DFT-HSE06 run on K2InPuBr6 [P21/c, no. 14] finished: calculated smallest valence-to-conduction band separation at the same k-point = 2.66 eV
r2SCAN shifted to the HSE06 gap run on CrW2TeO12 [P1, no. 1] finished: refractive index n at 38° from [010] (λ = 589 nm) = 2.33, n at 589 nm along the indicatrix axis 43° from the crystallographic c axis = 2.49, refractive index at 589 nm for light polarized at 14° to a = 2.54
r2SCAN+rVV10 run on Ba3P [R-3m, no. 166] finished: total magnetic moment per atom = 0.00 Bohr magnetons per atom
DFT-r2SCAN run on LiTaTe3O12 [P1, no. 1] finished: closest Te–O contact distance = 1.87 Å, closest Ta–O contact distance = 1.93 Å, closest Li–O contact distance = 1.96 Å
DFT-r2SCAN run on CsRb2MgF5 [Immm, no. 71] finished: EFG Vzz (Cs) = 14.7 ×10²¹ V/m², ηQ(Cs) = 0.35, magnitude of CQ(Cs) = 1.22 MHz, highest Cs NQR frequency = 0.257 MHz, EFG Vzz (Rb) = -5.27 ×10²¹ V/m², ηQ(Rb) = 0.14
DFT-HSE06 run on CrFe3Pd12 [P4/mmm, no. 123] finished: calculated band gap = 0.00 eV
DFT-r2SCAN run on Ag5In2Sn [I4/mmm, no. 139] finished: N(EF) with SOC = 0.30 per eV per atom
r2SCAN+rVV10 run on FeGa2S4 [P-3m1] finished: DOS-weighted average of E − E_VBM over occupied S 3p states = -4.27 eV
r2SCAN+rVV10 run on RbNaCd2Sb2 [P-3m1, no. 164] finished: closest Cd–Sb contact distance = 2.85 Å, closest Na–Cd contact distance = 3.13 Å, closest Rb–Sb contact distance = 3.76 Å
r2SCAN+U+rVV10 run on V2I3Br [C2/m] finished: G-modulus = 11.6 GPa, Young's modulus = 28.9 GPa, Poisson's ratio = 0.24, density = 4.98 g/cm^3, bulk modulus = 16.0 GPa, universal anisotropy index A^U = 2.7
r2SCAN+U run on Li5Fe2(CO3)2(PO4)2 [P1, no. 1] finished: E_above_hull = 39 meV atom⁻¹, density = 2.87 g/cm^3
DFT-r2SCAN run on LuRhSn [P-62m] finished: CIE L* = 74, colour parameter a* = -4, b* = -1, metric chroma C*ab = 4
DFT-r2SCAN run on Ti3Nb2Ir [Cmmm] finished: reflectance at 450 nm = 59 %, reflectance at 550 nm = 60 %, reflectance at 633 nm = 59 %, reflectance at 650 nm = 59 %
DFT-HSE06 run on Ba7CoV6O21Cl4 [Cmcm, no. 63] finished: largest magnitude of the magnetisation integrated over one Co-centred atomic sphere = 2.63 μB
DFT-r2SCAN run on EuNi6S8 [R-3] finished: mean atoms-in-molecules (AIM) basin volume for Eu = 19.7 Å^3, mean atoms-in-molecules (AIM) basin volume for Ni = 10.2 Å^3, mean atoms-in-molecules (AIM) basin volume for S = 20.9 Å^3
DFT-r2SCAN run on Ga2AlN3 [Imm2] finished: r2SCAN band gap before spin-orbit correction = 2.96 eV [measured: Ga2AlN3 (alloy, P63mc): band gap = 4.09 eV (film, photoluminescence peak)]